First-principles data

SevenNet-l3i5 (machine-learned potential) predicts that cobalt(II) metaphosphate in P-31m (remark: not the ground state) has an elastic constant C44 of 31.59 GPa, a Poisson's ratio (Hill average) of 0.301, a longitudinal speed of sound in a polycrystal of 7.500 km/s, a transverse speed of sound in a polycrystal of 4.002 km/s and an elastic Debye temperature of 648.1 K. r2SCAN predicts that O4 Ru1 Tl4 in C2/m has a density of 8.666 g/cm³, a mean distance to the nearest neighbour of 2.140 Å, a lattice constant a of 10.87 Å, a lattice constant b of 5.748 Å, a lattice constant c of 7.747 Å and a β of the conventional cell of 128.9 °. PBEsol predicts that Cd1 Pb1 Se4 Zn2 in P3m1 has a formation energy of -0.5 eV per atom. r2SCAN predicts that tetragonal tungsten bronze K2LaNb5O15 in P4/mbm (under biaxial strain of -3.6% in the (001) plane, other dimensions fixed) (remark: without LO-TO splitting) has a highest zone-center phonon frequency of 1001 cm⁻¹. HISS gives Nb3 Ta2 W3 in Immm a theoretical band gap of 0.0 eV. PBEsol+SOC predicts that cubic Laves phase HoAl2 (remark: not the ground state) has a net magnetic moment of 1.2 μB per atom. As measured, it has a saturation moment per atom of 2.973 μB (single crystal, 4 K, SQUID magnetometry). PBEsol gives Co1 Fe3 N4 in Amm2 a volume of 9 Å³ per atom. r2SCAN+D3(BJ) gives S1 Se3 Si2 in C2/m (C2/m-type order, 0% pairs of dissimilar atoms) a formation energy of -0.6 eV per atom. r2SCAN predicts that NbC in P-6m2 has a density of states within about 0.2 eV of the Fermi level of 0.793 states/eV per atom and a mean Fermi velocity of 3.690 10⁵ m/s. PBEsol gives copper germanium selenide in Cm a volume of 21 Å³ per atom. In experiments on Cu2GeSe3 (Cc), the volume is 21.48 Å³/atom (293 K, diffraction). EAM (force field) gives Ni3Fe in I4/mmm a shear modulus (Hill average) of 69.66 GPa, a Young's modulus (Hill average) of 182.4 GPa, an elastic constant C11 of 204.4 GPa, an elastic constant C12 of 135.2 GPa, an elastic constant C13 of 139.9 GPa and an elastic constant C33 of 197.4 GPa. PBEsol predicts that Hf1 Ni1 Si4 Ti2 in Pm has a formation energy of -0.6 eV per atom.